Calculated properties

crystal & space group & method & volume [Å^3/atom] & expt. \\
\hline
CaO & #186 & r2SCAN & 18 & CaO (Fm-3m): volume 13.92 Å³/atom (300 K, diffraction) \\
Cu$_2$SnAl$_3$ & #42 & r2SCAN+SOC & 16 & - \\
H$_2$HgNCl & #51 & MACE-MPA-0+D3(BJ) (machine-learned potential) & 16 & - \\
CuCd2GaS4 & I-4 & HSE06 & 22 & - \\